First-principles data

crystal & symmetry & case & functional & remark & result & observed \\
\hline
delta′-Ti2N & - & - & GGA-PBEsol & - & calculated density 4.926 g cm⁻³; avg. NN distance rNN 2.030 Å; lattice constant a 4.106 Å; c lattice constant 8.775 Å; average distance from the Ti site to its 3 nearest neighbors 2.050 Å & a = 4.14, c = 8.805 Å (α, tetragonal); Ti2N (P42/mnm): density = 4.913 g/cm³ (X-ray density) \\
tetragonal CoNi4Si10 & I4/mmm & - & PET-OMat-S (machine-learned potential) & - & heat of formation -0.39 eV/atom & - \\
tetragonal IrRh2Sn & I4/mmm & uniaxial strain ε = +1.2% along [001] & DFT-LDA & - & D(E) averaged from about 0.2 eV below to about 0.2 eV above EF 1.206 states/eV per atom; mean Fermi velocity ⟨vF⟩ 2.172 10⁵ m/s & - \\
orthorhombic CdSn3O4 & Pmm2 & - & PBE+D3(BJ) & - & heat of formation -1.21 eV/atom & - \\
simple cubic Si & - & -1% equibiaxial strain in (111) & GGA-PBEsol & - & mean atomic volume 15.8 Å³/atom & unstrained Si (Fd-3m): volume = 20.02 Å³/atom (diffraction) \\
MnCoPd2 & Pmmm & +0.5% uniaxial strain along [001] & GGA-PBE & - & lattice constant a 2.769 Å; cell parameter along the b axis 3.720 Å; c lattice constant 5.490 Å; calculated density 9.593 g cm⁻³; avg. NN distance rNN 2.686 Å; shortest Mn–neighbor distance in the first coordination shell 2.711 Å & - \\
trigonal ZnHgS2 & P3m1 & - & GGA-PBE & doubtful: it includes the strain energy of another functional's geometry & heat of formation -0.45 eV/atom & - \\
tetragonal NaLaPb2O6 & I-42m & same cell size and shape as NaLaTi2O6 & r²SCAN & - & electron effective mass m* 0.28 m0 & - \\